First-principles data

Ga3InSe3S in P3m1, chlorine incorporated on the selenium sublattice (site 1 of 3), 1 out of 12; DFT (LDA) (remark: doubtful: the moment doesn't fit the electron count, so bands are partly filled on this k-mesh); net magnetic moment of the simulation cell (spin only): 0.556 Bohr magnetons; largest atomic spin magnetic moment: 0.038 Bohr magnetons
L12 Fe3Ge (111), 8.4 Å thick film; DFT (LDA); net magnetic moment μ: 1.75 μ_B/atom
zinc telluride; MACE-MPA-0+D3(BJ) (machine-learned potential); average volume per atom: 28.6 Å3/atom; vs experiment: volume 28.22 Å³/atom (diffraction)
CsCl-type TiRu (110), 6.5 Å thick film; DFT (PBEsol); DOS within ~0.2 eV of EF: 0.775 states/eV per atom
NiPdGe2 (100) in Pmn2_1, 7.0 Å thick film; DFT (r2SCAN); work function Φ: 4.58 eV
Mo in Im-3m, (001) surface, 11.0 Å film; RPBE (remark: doubtful: it includes the strain energy of another functional's geometry); surface energy: 3.13 J m⁻²; vs experiment: Mo (Im-3m): mean surface energy 3 J/m²
L11 PtCo (10-10), 4.6 Å thick film; EAM (force field); surface energy: 2.62 J m⁻²
Sn3S2Se4 in R3, two-dimensional (2D) nanosheet, 2 ML; PBE+D3(BJ) (remark: doubtful); CBM depth below vacuum: 5.39 eV
PbSiO3 in Pm-3m, neutral Si-on-Pb antisite, 40-atom cell; DFT (PBEsol); average outward displacement of the defect's nearest neighbors: -0.048 Å; largest atomic shift in the host crystal: 0.048 Å
gallium(II) sulfide in R-3m; DFT (r2SCAN) (remark: doubtful: it includes the strain energy of another functional's geometry); formation energy: -0.79 eV/atom; vs experiment: GaS (P63/mmc): formation enthalpy -209.2 kJ/mol (298 K)
NbTaC2 (010) in R-3m, 4.7 Å thick film; DFT (PBEsol); average nearest-neighbor distance: 2.161 Å; film thickness (nucleus to nucleus): 3.156 Å; closest atom–atom distance: 2.108 Å
Sn2GeSi in Cm, (010) surface, 11.0 Å film; DFT (PBEsol); surface energy: 0.59 J m⁻²
Al4GaAs5 (100) in I-4, 9.0 Å thick film; DFT (r2SCAN); ionization energy: 5.08 eV
InSc5N6 in Cmmm, sulfur incorporated on the nitrogen sublattice (site 3 of 4), 1 out of 12; WC (remark: doubtful: it includes the strain energy of another functional's geometry); substitution energy E_sub: 1.52 eV
GaInPSb (11-20) in R3m, 4.2 Å thick film; DFT (PBEsol); ionization energy: 5.22 eV
potassium tetrabromopalladate(II) in P4/mmm; rSCAN; CBM effective mass: 0.74 m_0